Calculated properties

Sn5S3Se7 [Cm] was studied in PBE+D3(BJ), where its lattice constant a equals 22.96 Å, its lattice constant b equals 3.792 Å, its lattice constant c equals 8.877 Å, its density equals 5.567 g/cm³, its mean distance to the nearest neighbour equals 2.655 Å and its β of the conventional cell equals 106.5 °. Within PBEsol, cubic lanthanum aluminium oxide is found to have a lattice constant a of 3.776 Å, a density of 6.599 g/cm³, a mean distance to the nearest neighbour of 2.044 Å and a shortest distance from Al to another atom of 1.888 Å. In the lab, it shows a = 3.79 Å (E2_1 (perovskite type)). In the lab, LaAlO3 (perovskite, R-3c) shows a density of 6.532 g/cm³ (from unit-cell volume). Within PBE, cubic germanium(II) telluride is found to have a lattice constant a of 6.014 Å, a density of 6.113 g/cm³ and a mean distance to the nearest neighbour of 3.007 Å. Experiment gives GeTe (Fm-3m) a = 6 Å (cubic rock-salt) and a density of 6.14 g/cm³ (halite). Within PBEsol, K2CuLaCl6 [Fm-3m] (at 2 GPa) is found to have a lattice constant a of 10.20 Å, a density of 3.091 g/cm³, a mean distance to the nearest neighbour of 2.676 Å, a shortest distance from Cu to its first shell of neighbours of 2.407 Å, a longest distance from Cu to its first shell of neighbours of 2.407 Å and a change in volume of -5.164 %. GeBi<sub>4</sub>Te<sub>7</sub> [P-3m1] ((0001) biaxial strain, ε = +3%) was studied in rev-vdW-DF2, where its lattice constant a equals 4.521 Å, its lattice constant c equals 23.20 Å, its density equals 7.285 g/cm³, its mean distance to the nearest neighbour equals 3.114 Å, its shortest distance from Bi to its first shell of neighbours equals 3.109 Å and its longest distance from Bi to its first shell of neighbours equals 3.301 Å. Measurements on unstrained GeBi4Te7 (hexagonal, P-3m1) find a = 4.352, c = 23.925 Å and a density of 7.61 g/cm³. tellurium(VI) oxide [R-3c] was studied in PBE (remark: doubtful), where its lattice constant a equals 5.050 Å, its lattice constant c equals 13.23 Å and its mean distance to the nearest neighbour equals 1.952 Å. Experiment gives TeO3 (R-3c) a = 4.908, c = 13.061 Å (diffraction). CuAu-I InAlAs<sub>2</sub> was studied in PBEsol, where its lattice constant a equals 4.158 Å, its lattice constant c equals 5.874 Å, its density equals 4.769 g/cm³, its mean distance to the nearest neighbour equals 2.512 Å, its shortest distance from In to its first shell of neighbours equals 2.617 Å and its longest distance from In to its first shell of neighbours equals 2.617 Å. Within PBE+U, Cu<sub>3</sub>Ni<sub>2</sub>LiF<sub>12</sub> [Cmmm] is found to have a lattice constant a of 6.687 Å, a lattice constant b of 6.804 Å and a lattice constant c of 9.115 Å. Within PBEsol, Sr2HfSnO6 [P4/mmm] (at 4 GPa) is found to have a lattice constant a of 4.065 Å, a lattice constant c of 8.070 Å, a density of 7.079 g/cm³, a mean distance to the nearest neighbour of 2.184 Å, a shortest distance from Hf to its first shell of neighbours of 2.033 Å and a longest distance from Hf to its first shell of neighbours of 2.037 Å. InCu<sub>2</sub>ScO<sub>4</sub> [P-3m1] ((0001) biaxial strain, ε = +1%) was studied in PBEsol, where its lattice constant a equals 3.285 Å, its lattice constant c equals 11.34 Å, its density equals 5.495 g/cm³, its mean distance to the nearest neighbour equals 1.896 Å, its shortest distance from Sc to its first shell of neighbours equals 2.132 Å and its longest distance from Sc to its first shell of neighbours equals 2.132 Å. Nb<sub>2</sub>TaK<sub>3</sub>O<sub>9</sub> [P4mm] was studied in PBEsol, where its lattice constant a equals 3.978 Å, its lattice constant c equals 12.08 Å, its density equals 5.453 g/cm³, its mean distance to the nearest neighbour equals 2.111 Å, its shortest distance from O to its first shell of neighbours equals 1.891 Å and its longest distance from O to its first shell of neighbours equals 2.135 Å. Within PBE, CuPt-ordered AlGaAs<sub>2</sub> ((0001) biaxial strain, ε = +2.4%) is found to have a lattice constant a of 4.158 Å, a lattice constant c of 19.67 Å, a density of 4.170 g/cm³, a mean distance to the nearest neighbour of 2.490 Å, a shortest distance from Ga to its first shell of neighbours of 2.497 Å and a longest distance from Ga to its first shell of neighbours of 2.532 Å. MgZnO2 [Pmc21] (+2% uniaxial strain along [100]) was studied in r²SCAN, where its lattice constant a equals 3.330 Å, its lattice constant b equals 5.568 Å, its lattice constant c equals 5.117 Å, its density equals 4.260 g/cm³, its mean distance to the nearest neighbour equals 1.970 Å and its shortest distance from Mg to its first shell of neighbours equals 1.966 Å. Within PBE, AlInAsSb [Pmm2] ((001) biaxial strain, ε = +1.2%) is found to have a lattice constant a of 4.397 Å, a lattice constant b of 4.440 Å, a lattice constant c of 6.108 Å, a density of 4.713 g/cm³, a mean distance to the nearest neighbour of 2.624 Å and a shortest distance from As to its first shell of neighbours of 2.558 Å. Within PBE, GeSi<sub>9</sub>C<sub>2</sub> [P3m1] ((0001) biaxial strain, ε = +2.25%) is found to have a lattice constant a of 3.731 Å, a lattice constant c of 18.17 Å, a density of 2.649 g/cm³, a mean distance to the nearest neighbour of 2.184 Å, a shortest distance from Ge to its first shell of neighbours of 2.353 Å and a longest distance from Ge to its first shell of neighbours of 2.414 Å. ZnMg<sub>6</sub>O<sub>7</sub> [R-3m] was studied in PBE, where its lattice constant a equals 3.017 Å, its lattice constant c equals 51.69 Å, its density equals 3.950 g/cm³ and its mean distance to the nearest neighbour equals 2.128 Å. Hf3Ti2N5 [R-3m] (-1% uniaxial strain along [0001]) was studied in PBEsol, where its lattice constant a equals 3.125 Å, its lattice constant c equals 37.34 Å, its density equals 11.06 g/cm³, its mean distance to the nearest neighbour equals 2.178 Å, its shortest distance from N to its first shell of neighbours equals 2.151 Å and its longest distance from N to its first shell of neighbours equals 2.238 Å. AuCrNa<sub>4</sub>O<sub>5</sub> [Cmcm] was studied in PBE+U, where its lattice constant a equals 9.732 Å, its lattice constant b equals 5.842 Å and its lattice constant c equals 10.59 Å. AlGaN<sub>2</sub> [Cm] was studied in PBEsol, where its lattice constant a equals 11.55 Å, its lattice constant b equals 3.147 Å, its lattice constant c equals 7.456 Å, its density equals 4.745 g/cm³, its mean distance to the nearest neighbour equals 1.908 Å and its β of the conventional cell equals 104.9 °. Within PBEsol, Ge<sub>2</sub>Si [P3m1] (-0.75% uniaxial strain parallel to [11-20]) is found to have a lattice constant a of 3.960 Å, a lattice constant c of 19.39 Å, a density of 4.394 g/cm³, a mean distance to the nearest neighbour of 2.409 Å, a shortest distance from Si to its first shell of neighbours of 2.393 Å and a longest distance from Si to its first shell of neighbours of 2.418 Å. MoHfN<sub>2</sub> [Imm2] was studied in PBE, where its lattice constant a equals 2.997 Å, its lattice constant b equals 11.58 Å, its lattice constant c equals 5.087 Å, its density equals 11.38 g/cm³, its mean distance to the nearest neighbour equals 2.210 Å and its shortest distance from N to its first shell of neighbours equals 2.193 Å. Within r²SCAN, Pd<sub>3</sub>Pt<sub>2</sub>Ge<sub>2</sub>Si<sub>3</sub> [P3m1] is found to have a lattice constant a of 3.694 Å, a lattice constant c of 14.29 Å, a density of 9.234 g/cm³ and a mean distance to the nearest neighbour of 2.460 Å. Within PBEsol, W3GeSi5 [Fmm2] (at 5 GPa) is found to have a lattice constant a of 4.521 Å, a lattice constant b of 13.56 Å, a lattice constant c of 7.826 Å, a density of 10.58 g/cm³, a mean distance to the nearest neighbour of 2.579 Å and a shortest distance from Ge to its first shell of neighbours of 2.602 Å. Within PBE+D3(BJ), WMoSe6 [Pmma] (at 0.5 GPa) is found to have a lattice constant a of 9.210 Å, a lattice constant b of 9.171 Å, a lattice constant c of 5.959 Å, a density of 4.973 g/cm³, a mean distance to the nearest neighbour of 2.342 Å and a shortest distance from Mo to its first shell of neighbours of 2.244 Å. Within PBE, MnCrSi<sub>2</sub> [P2<sub>1</sub>] (+2% uniaxial strain parallel to [010]) is found to have a lattice constant a of 4.556 Å, a lattice constant b of 4.635 Å, a lattice constant c of 4.564 Å, a density of 5.621 g/cm³, a mean distance to the nearest neighbour of 2.315 Å and a shortest distance from Mn to its first shell of neighbours of 2.292 Å. GaIn<sub>3</sub>Se<sub>2</sub>S<sub>2</sub> [R3m] ((0001) biaxial strain, ε = -0.5%) was studied in PBE+D3(BJ), where its lattice constant a equals 3.866 Å, its lattice constant c equals 48.70 Å, its density equals 5.027 g/cm³, its mean distance to the nearest neighbour equals 2.548 Å, its shortest distance from In to its first shell of neighbours equals 2.532 Å and its longest distance from In to its first shell of neighbours equals 2.789 Å. Within PBE+D3(BJ), PbSiAs2 [R3m] is found to have a lattice constant a of 3.870 Å, a lattice constant c of 26.04 Å, a density of 5.678 g/cm³ and a mean distance to the nearest neighbour of 2.460 Å. Ni<sub>4</sub>ZrSrP<sub>4</sub> [C2/m] (at 6 GPa) was studied in PBEsol, where its lattice constant a equals 9.979 Å, its lattice constant b equals 3.763 Å, its lattice constant c equals 7.578 Å, its density equals 6.772 g/cm³, its mean distance to the nearest neighbour equals 2.325 Å and its shortest distance from Ni to its first shell of neighbours equals 2.174 Å. Within PBEsol, PbVCs<sub>2</sub>Br<sub>6</sub> [Fm-3m] is found to have a lattice constant a of 11.06 Å, a density of 4.922 g/cm³ and a mean distance to the nearest neighbour of 2.890 Å. hexagonal Rb<sub>3</sub>KMn<sub>2</sub>O<sub>6</sub> [#193] was studied in PBE+U, where its lattice constant a equals 5.754 Å and its lattice constant c equals 12.70 Å. Within PBEsol, Cd6S3SeTe2 [P3m1] (-1.5% uniaxial strain along [11-20]) is found to have a lattice constant a of 4.316 Å, a lattice constant c of 21.21 Å, a density of 5.421 g/cm³, a mean distance to the nearest neighbour of 2.605 Å, a shortest distance from Se to its first shell of neighbours of 2.619 Å and a longest distance from Se to its first shell of neighbours of 2.638 Å. Within PBE, β-Ge3N4 [P63/m] (-0.5% biaxial strain in the (0001) plane) is found to have a lattice constant a of 8.116 Å, a lattice constant c of 3.131 Å, a density of 5.093 g/cm³, a mean distance to the nearest neighbour of 1.856 Å, a shortest distance from N to its first shell of neighbours of 1.852 Å and a longest distance from N to its first shell of neighbours of 1.865 Å. In the lab, unstrained Ge3N4 (phase not stated) shows a density of 5.25 g/cm³ (300 K). In the lab, unstrained Ge3N4 (β, P63/m) shows a = 8.038, c = 3.074 Å.